First-principles data

Formula	Space group	System	Functional	Result	observed
SnNiNa₂O₄	C2/m	temperature: 300	Boltzmann equation in r2SCAN+U	mean fractional phonon linewidth ⟨Γ/ω⟩ at T = 300 K from r²SCAN+U 1.6 %	-
MgAg₂GeTe₄	I4̄2m	temperature: 900, bands: hse06, carriers: holes, doping: 19	perturbation theory (r2SCAN)	electronic dielectric constant supplied to AMSET 10.3	-
Zn₃Se₂Cl₂	P4̄m2	-	HSE	calculated band gap 3.2 eV	-
V₃CsO₈(104) slab	P2₁/m	-	r2SCAN+U	γ_surf 0.3 J/m^2	-
NaPd3Hg5	P4/nmm	(001) surface	r²SCAN	γ_surf 0.2 J/m^2	-
CoFe₂As₂P₄	P2₁/c	-	r²SCAN	B0 170 GPa	-
NbUO₅	Pbcm	-	r²SCAN	G 72 GPa; Young's modulus (Y) 189 GPa	-
Ge5P12Se5	P21/m	-	HSE	calculated band gap 0.7 eV	-
Ga₂ZnO₄	Fd3̄m	temperature: 300	Boltzmann equation in PET-MAD, on a structure that the potential relaxed and DFT didn't	mean lattice thermal conductivity κL at 300 K (BTE, machine learning potential) 21.06 W m-1 K-1; largest eigenvalue of the κl tensor at 300 K (MLIP + BTE) 21.06 W m-1 K-1; lattice thermal conductivity along the least conductive direction at 300 K (BTE, machine-learned potential) 21.06 W m-1 K-1; ratio of maximum to minimum directional lattice thermal conductivity at 300 K from the Boltzmann transport equation with a machine learning interatomic potential 1.00; average isotopically pure lattice thermal conductivity at 300 K (BTE, machine-learning potential) 21.51 W m-1 K-1; MLIP-BTE average phonon linewidth normalized by frequency at 300 K 1.61 %	thermal conductivity = 22.9 W/(m K) (single crystal, 295 K, 2-omega method)
Re₄TiN₃(0001) slab	P6₃/mmc	-	r²SCAN	work function 5.8 eV	-
Sn₂Ca₆Sr₃GeS₁₂	P3m1	-	r2SCAN+rVV10	B0 52 GPa	-
ordered In₀.₅Ga₀.₅As₀.₅P₀.₅	I2₁2₁2₁	donors: 5, acceptors: 5, bias: 0.3	Kwant, on bands from HSE06 with spin-orbit coupling	reverse tunneling current at VR = 0.3 V 4.9 log₁₀ of A/cm²; zero-bias tunneling resistance -4.8 log₁₀ of Ω cm²; forward-bias peak tunneling current 3.4 log₁₀ of A/cm²	-
PtGeO4	P2/m	-	HSE	calculated band gap 1.4 eV	-
In₃Rb₆As₅	Cmce	-	HSE	calculated band gap 1.1 eV	-
InGeS₃	P3̄1m	-	r2SCAN+rVV10	mass per unit volume 4.19 g/cm^3; decomposition energy (negative if stable) 6 meV atom⁻¹; E_coh 3.76 eV/atom	-
Sb8Te9	P-3m1	-	HSE06 with spin-orbit coupling	SOC-included electronic gap at the HSE06 level 0.00 eV; E_inv (HSE06, negative for inverted bands) -0.17 eV; topologically nontrivial band gap calculated with HSE06 0.00 eV	-
Ga₂HgO₄(001) slab	Pnma	-	r²SCAN	γ_surf 0.9 J/m^2	-
Ga2SnTe	I-42d	(116) surface	r2SCAN+rVV10	γ_surf 0.7 J/m^2	-
PdBa₄As₂	I4̄2d	temperature: 600, bands: hse06, carriers: electrons, doping: 19	AMSET without the carriers' screening of phonons (r2SCAN's bands fitted to HSE06's, with spin-orbit coupling)	thermoelectric power from AMSET for 10¹⁹ electrons/cm³ at 600 K -396 μV K⁻¹; AMSET power factor at 600 K and optimal electron doping 10.1 μW/(cm K²); peak n-type thermoelectric power factor S²σ at 600 K along the most favorable axis, from AMSET 26.8 μW/(cm K²); thermoelectric power factor (PF) anisotropy ratio, best/worst axis, with electron doping optimised for the best axis (AMSET, T = 600 K) 15.2; ZT at optimal n-type doping (T = 600 K, assumed κL) 0.47	-
Ta₄As₃	C2/m	-	r2SCAN+rVV10	atomic volume 19 A^3/atom	-
half-Heusler SnPtTi	-	temperature: 300, mass of: Ti, mass: 91.2	Boltzmann equation in r2SCAN, with Ti's mass set to 91.2	relative coherence contribution to the lattice thermal conductivity at 300 K (BTE, r2SCAN, one element's mass changed) 0.51 %; relative weight of four-phonon processes in the scattering of heat-conducting phonons at 300 K after changing the mass of one atomic species (r2SCAN Boltzmann transport) 4.3 %; mean free path above which phonons carry half of the heat at 300 K (Boltzmann transport equation, r²SCAN, altered mass for one element) 76.6 nm; κph,a (300 K, r2SCAN BTE, modified mass for one atomic species) 14.79 W m-1 K-1; phonon thermal conductivity along the b axis at T = 300 K from r²SCAN Boltzmann transport calculations with the mass of one atomic species modified 14.79 W m-1 K-1; c-axis lattice thermal conductivity at 300 K from the Boltzmann transport equation in r2SCAN with the atomic mass of one element altered 14.79 W m-1 K-1	-
Ni₃Na₆Si₃₄	R3̄m	-	r2SCAN, from the elastic constants	longitudinal elastic wave velocity of the polycrystalline aggregate 8.05 km s⁻¹; polycrystalline shear wave velocity vs 4.75 km s⁻¹; Debye temperature θD calculated from elastic constants 592 K	-
ordered Na₀.₅Li₀.₅Ga₃SnP₄	P3m1	temperature: 300	r2SCAN+rVV10	c-axis lattice thermal conductivity at 300 K from the Boltzmann transport equation with r2SCAN 1.85 W m-1 K-1	-
Sb₁₂SiO₂₀	I23	-	HSE	calculated direct gap Eg^dir 3.77 eV; mass per unit volume 6.13 g/cm^3; decomposition energy (negative if stable) 91 meV atom⁻¹	-